## AgLiTa2O6 (R3), on the lattice of NaLiTa2O6
optB88-vdW results
remark: doubtful
directional harmonic mean hole mass ⟨1/mh*⟩⁻¹: 1.914 m_e

## ScGaAlN3 (P3m1)
GGA-PBEsol results
single-crystal elastic constant C33: 350.6 GPa
single-crystal elastic constant C44: 27.66 GPa

## NbNi3 (Pmmn)
GGA-PBEsol results
formation energy: -0.33 eV per atom
experiment: formation enthalpy = -127.2 kJ/mol, or -0.3296 eV/atom (powder, calorimetry)

## AlSb
PBE+D3(BJ) results
remark: doubtful: the k-points may have missed a band edge, or a crossing of bands
CBM effective mass: 0.34 m_e
experiment: electron mass = 0.3 m_e (approximate)

## NbSiC2 (P63mc)
SevenNet-l3i5 (machine-learned potential) results
cell volume per atom: 12.4 Å^3/atom

## CdZnSeTe (Pmm2)
Stillinger-Weber (force field) results
cell volume per atom: 28.0 Å^3/atom

## Al2Cu (P-3m1), +1.5% uniaxial strain along [1-100], other dimensions held
EAM (force field) results
remark: doubtful: it relaxed to a cell whose proportions differ from the given one's by over 8%
minimum optical phonon frequency ω_min at the Γ point (imaginary modes negative): 138.8 cm^-1

## ordered Hf0.25Ti0.75O2 (P-4m2), +0.5% biaxial strain in the (100) plane
GGA-PBEsol results
strain-induced change in total energy: 0.467 meV atom⁻¹
average of the two in-plane principal stresses (tension taken as positive): 1.523 GPa